Simulation summary

cesium zinc tin selenide (Cs2ZnSnSe4) (I-42m) by PET-OMat-S (machine-learned potential) → volume 34.1 Å³ per atom
ruthenium nickel aluminum germanide (Ru4NiAl2Ge3) (Cm) by DFT (r2SCAN) → volume 13.2 Å³ per atom
Sc-Au-In compound Sc5Au4In (P4/mmm) by DFT (r2SCAN) → volume 20.0 Å³ per atom
vanadium carbide (V3C2) (P4/mbm) by LAK → volume 9.5 Å³ per atom
strontium aluminum telluride (Sr2AlTe4) (P21/m) by DFT (PBEsol) → volume 32.4 Å³ per atom
GdPd2Ga2Si (Cmmm) by DFT (PBEsol) → volume 16.7 Å³ per atom
tantalum titanium carbide (TaTi2C3) (P-3m1) by DFT (PBEsol) → volume 10.3 Å³ per atom
W-Pd compound WPd8 (I4/mmm) by DFT (PBEsol) → volume 14.6 Å³ per atom
ordered HfSe1.25Te0.75 (Pm) by rVV10 → volume 28.2 Å³ per atom
Zn3S2Te (P63mc) by DFT (PBEsol) → volume 21.9 Å³ per atom
Hf2ZrS3Se3 (Cm) by r²SCAN+D3(BJ) → volume 23.9 Å³ per atom
HgZn4Se3Te2 (C2) by hybrid DFT (HSE06) → volume 26.5 Å³ per atom
Mg-Ir-Al compound Mg2IrAl3 (P63/mmc) by MACE-MPA-0 (machine-learned potential) → volume 16.8 Å³ per atom
cadmium dibromide (C2/m) by HSE06+D3 → volume 30.0 Å³ per atom
ErSeO3Cl (Pnma) by DFT (PBEsol) → volume 17.9 Å³ per atom [experiment: volume = 17.99 Å³/atom (diffraction)]
CsAlC2O6 (P-1) by hybrid DFT (HSE06) → volume 13.2 Å³ per atom
ordered Hf0.5Zr0.5Ag (Cmm2) by DFT (LDA) → volume 18.4 Å³ per atom
Cs2AuCuTeSe (P1) by PET-OMAD-S (machine-learned potential) → volume 39.2 Å³ per atom
palladium gold tin antimonide (PdAuSnSb) (P3m1) by DFT (PBEsol) → volume 21.3 Å³ per atom
CaYAuAg (F-43m) by DFT (r2SCAN) → volume 23.4 Å³ per atom
Ti3TaMn2 (P4/mmm) by DFT (PBEsol) → volume 14.2 Å³ per atom
potassium sodium bismuth antimonide (K6Na6Bi3Sb) (Cm) by DFT (PBEsol) → volume 36.3 Å³ per atom
In2Se (P-3m1) by DFT (PBEsol) → volume 26.0 Å³ per atom
magnesium cadmium zinc sulfide (MgCdZn2S4) (I-42m) by r²SCAN0 → volume 21.6 Å³ per atom